Computed values

* brucite Mg(OH)2 (P-3m1): rVV10 formation energy -1.86 eV/atom [experiment: formation enthalpy = -924.8 kJ/mol, or -1.917 eV/atom (298.15 K, assessed experimental reference value)]
* hexagonal Ni₂P: revPBE cell volume per atom 11.4 Å3/atom [experiment: volume = 11.17 Å³/atom (diffraction)]
* wurtzite ZnS (P6₃mc): B3LYP static εr 8.8 [experiment: ZnS (ZnS type): static permittivity = 8.3]
* Ce₆Si₄S₁₇ (P1̄): r2SCAN+D4 theoretical direct band gap 0.57 eV [experiment: band gap = 2.56 eV (triclinic)]
* CrB-type ZrNi: r2SCAN cohesive energy per atom 5.61 eV/atom [experiment: cohesive energy = 5.88 eV per atom (B33 (CrB type))]
* BaCuB₂O₅ (C2): RPBE cell volume per atom 14.4 Å3/atom [experiment: volume = 13.04 Å³/atom (diffraction)]
* YAl₂ (Fd3̄m), on the r2SCAN structure: RPA cohesive energy per atom 4.18 eV/atom
* gamma-WO₃: LAK theoretical band gap Eg 2.39 eV [experiment: band gap = 2.6 eV (n-type)]
* merenskyite (PdTe₂): vdW-DF-cx theoretical band gap Eg 0.00 eV [experiment: band gap = 0 eV (C6, a metal, no gap)]
* cubic CdTe: r2SCAN0 unit-cell edge length a 6.538 Å [experiment: a = 6.481 Å (zincblende, 300 K)]
* Ba₄Ru₃O₁₀ (Cmce): PBEsol Ru spin moment 0.66 Bohr magnetons [experiment: ordered moment = 1 μB (for Ru, neutron powder diffraction)]
* DyNiSb (F-43m): PBE+D3 cell volume per atom 20.5 Å3/atom [experiment: volume = 20.92 Å³/atom (diffraction)]